- HfSiS (space group P4/nmm), under 6 GPa pressure: DFT (PBEsol) unit cell dimension a 3.458 angstrom, c lattice constant 7.819 angstrom, density 8.476 g/cm3, average nearest-neighbor distance ⟨dNN⟩ 2.546 angstrom, mean distance d_avg of the 9 nearest atoms from the Hf site 2.670 angstrom [measured: HfSiS (tetragonal PbFCl type, P4/nmm) at ambient pressure: a = 3.52, c = 8 Å]
- ZrWS2 (space group Pmm2), -2% uniaxial strain parallel to [010]: DFT (PBE) unit cell dimension a 3.321 angstrom, cell parameter along the b axis 3.310 angstrom, c lattice constant 5.788 angstrom, density 8.853 g/cm3, average nearest-neighbor distance ⟨dNN⟩ 2.520 angstrom, shortest bond length from S to its first coordination sphere 2.486 angstrom
- HgCdSTe (space group R3m): DFT (PBEsol) unit cell dimension a 4.358 angstrom, c lattice constant 21.46 angstrom, density 6.669 g/cm3, average nearest-neighbor distance ⟨dNN⟩ 2.613 angstrom, shortest bond length from S to its first coordination sphere 2.544 angstrom, longest S–X distance (X = first-shell neighbor) 2.601 angstrom
- NbTeF2 (space group P4/mmm), +1.2% (001) biaxial strain: DFT (PBEsol) unit cell dimension a 4.092 angstrom, c lattice constant 5.368 angstrom, density 4.775 g/cm3, average nearest-neighbor distance ⟨dNN⟩ 2.206 angstrom, shortest bond length from Nb to its first coordination sphere 2.046 angstrom, longest Nb–X distance (X = first-shell neighbor) 2.046 angstrom
- cinnabar mercury telluride (space group P3_121): DFT (PBEsol) unit cell dimension a 4.517 angstrom, c lattice constant 10.17 angstrom, density 9.104 g/cm3, average nearest-neighbor distance ⟨dNN⟩ 2.743 angstrom [measured: HgTe (F-43m): density 8.17 g/cm³]
- HfZr2TiO8 (space group I-42m): DFT (r2SCAN) unit cell dimension a 5.031 angstrom, c lattice constant 10.40 angstrom, density 6.769 g/cm3, average nearest-neighbor distance ⟨dNN⟩ 1.983 angstrom, shortest bond length from Ti to its first coordination sphere 1.856 angstrom, longest Ti–X distance (X = first-shell neighbor) 1.856 angstrom
- CePbGa2O6 (space group R32), -0.75% uniaxial strain parallel to [0001]: DFT (PBE) unit cell dimension a 5.592 angstrom, c lattice constant 13.36 angstrom, density 8.024 g/cm3, average nearest-neighbor distance ⟨dNN⟩ 2.073 angstrom, shortest bond length from Ga to its first coordination sphere 1.978 angstrom, longest Ga–X distance (X = first-shell neighbor) 2.054 angstrom
- NbWS4 (space group P-3m1), -1.5% (0001) biaxial strain: PBE+D3(BJ) unit cell dimension a 3.176 angstrom, c lattice constant 24.09 angstrom, density 6.391 g/cm3, average nearest-neighbor distance ⟨dNN⟩ 2.425 angstrom, shortest bond length from Nb to its first coordination sphere 2.438 angstrom, longest Nb–X distance (X = first-shell neighbor) 2.441 angstrom
- ordered Sn0.25Ge0.125Si0.625 (space group Pm): DFT (r2SCAN) unit cell dimension a 7.032 angstrom, cell parameter along the b axis 4.062 angstrom, c lattice constant 7.066 angstrom, density 3.933 g/cm3, average nearest-neighbor distance ⟨dNN⟩ 2.433 angstrom, lattice angle β of the conventional cell 109.6 deg
- GaAlPSb (space group P3m1): DFT (PBE) unit cell dimension a 4.122 angstrom, c lattice constant 6.822 angstrom, density 4.125 g/cm3, average nearest-neighbor distance ⟨dNN⟩ 2.469 angstrom
- Sr2TiN2Br2 (space group I4/mmm), +1.6% uniaxial strain parallel to [001]: DFT (PBEsol) unit cell dimension a 4.104 angstrom, c lattice constant 16.48 angstrom, density 4.918 g/cm3, average nearest-neighbor distance ⟨dNN⟩ 2.432 angstrom, shortest bond length from N to its first coordination sphere 2.052 angstrom, longest N–X distance (X = first-shell neighbor) 2.052 angstrom
- tin dioxide (SnO2) (space group P3_221), under 16 GPa pressure: DFT (PBE) unit cell dimension a 4.801 angstrom, c lattice constant 5.183 angstrom, density 7.258 g/cm3, average nearest-neighbor distance ⟨dNN⟩ 1.968 angstrom, shortest bond length from O to its first coordination sphere 1.968 angstrom, longest O–X distance (X = first-shell neighbor) 2.013 angstrom [measured: SnO2 (P42/mnm) at ambient pressure: density 7 g/cm³ (288 to 298 K)]
- GaBAs2 (space group R3m), +1.5% (0001) biaxial strain: DFT (PBEsol) unit cell dimension a 3.746 angstrom, c lattice constant 18.37 angstrom, density 5.141 g/cm3, average nearest-neighbor distance ⟨dNN⟩ 2.189 angstrom, shortest bond length from Ga to its first coordination sphere 2.374 angstrom, longest Ga–X distance (X = first-shell neighbor) 2.450 angstrom
- Pd2Ag7Cu3Sn4 (space group Pm), -1.2% uniaxial strain parallel to [001]: DFT (PBEsol) unit cell dimension a 5.797 angstrom, cell parameter along the b axis 4.605 angstrom, c lattice constant 9.975 angstrom, density 10.19 g/cm3, average nearest-neighbor distance ⟨dNN⟩ 2.767 angstrom, shortest bond length from Pd to its first coordination sphere 2.741 angstrom
- CoNiGeSi (space group P21), -3% biaxial strain in the (010) plane: DFT (PBEsol) unit cell dimension a 4.377 angstrom, cell parameter along the b axis 4.699 angstrom, c lattice constant 4.388 angstrom, density 8.034 g/cm3, average nearest-neighbor distance ⟨dNN⟩ 2.313 angstrom, shortest bond length from Si to its first coordination sphere 2.292 angstrom
- Au3Ag2Sn (space group C2/m), -1.2% biaxial strain in the (001) plane: DFT (PBEsol) unit cell dimension a 8.887 angstrom, cell parameter along the b axis 4.815 angstrom, c lattice constant 5.763 angstrom, density 14.51 g/cm3, average nearest-neighbor distance ⟨dNN⟩ 2.813 angstrom, shortest bond length from Au to its first coordination sphere 2.808 angstrom
- orthorhombic sodium tantalate (space group Pnma), under 2 GPa pressure: DFT (PBEsol) unit cell dimension a 5.507 angstrom, cell parameter along the b axis 7.750 angstrom, c lattice constant 5.438 angstrom, density 7.210 g/cm3, average nearest-neighbor distance ⟨dNN⟩ 2.056 angstrom, shortest bond length from Na to its first coordination sphere 2.368 angstrom [measured: NaTaO3 (Pnma): a = 5.658, b = 7.931, c = 5.588 Å (diffraction, on the paper's own axes); NaTaO3 (perovskite type, Pnma) at ambient pressure: density 7.119 g/cm³ (X-ray cell volume)]
- Cu2SeSO8 (space group Amm2): DFT (PBEsol) unit cell dimension a 6.492 angstrom, cell parameter along the b axis 5.385 angstrom, c lattice constant 7.892 angstrom, density 4.406 g/cm3, average nearest-neighbor distance ⟨dNN⟩ 1.640 angstrom
- MnZn2Te3 (space group Cm), -1.6% uniaxial strain parallel to [100]: DFT (PBE) unit cell dimension a 7.616 angstrom, cell parameter along the b axis 13.22 angstrom, c lattice constant 4.297 angstrom, density 5.282 g/cm3, average nearest-neighbor distance ⟨dNN⟩ 2.674 angstrom, shortest bond length from Te to its first coordination sphere 2.666 angstrom
- GdIr4B4 (space group P4_2/n): PBE+U unit cell dimension a 7.658 angstrom, c lattice constant 3.989 angstrom [measured: a = 7.571, c = 3.979 Å (NdCo4B4 type, X-ray diffraction)]
- Mg2CdZnO4 (space group Pm): DFT (PBE) unit cell dimension a 5.390 angstrom, cell parameter along the b axis 3.361 angstrom, c lattice constant 5.892 angstrom, density 4.519 g/cm3, average nearest-neighbor distance ⟨dNN⟩ 2.011 angstrom, lattice angle β of the conventional cell 90.40 deg
- V4GaS8 (space group F-43m): DFT (PBE) unit cell dimension a 9.727 angstrom, density 3.825 g/cm3, average nearest-neighbor distance ⟨dNN⟩ 2.304 angstrom, shortest bond length from S to its first coordination sphere 2.303 angstrom, longest S–X distance (X = first-shell neighbor) 2.537 angstrom [measured: a = 9.665 Å (295 K, synchrotron powder X-ray diffraction)]
- SnZnS2 (space group Pm): rVV10 unit cell dimension a 4.439 angstrom, cell parameter along the b axis 3.936 angstrom, c lattice constant 6.123 angstrom, density 3.967 g/cm3, average nearest-neighbor distance ⟨dNN⟩ 2.395 angstrom, lattice angle β of the conventional cell 103.8 deg
- MgNiO2 (space group R-3m), -1.2% (0001) biaxial strain: DFT (PBEsol) unit cell dimension a 2.944 angstrom, c lattice constant 14.31 angstrom, density 5.334 g/cm3, average nearest-neighbor distance ⟨dNN⟩ 2.075 angstrom, shortest bond length from Ni to its first coordination sphere 2.080 angstrom, longest Ni–X distance (X = first-shell neighbor) 2.080 angstrom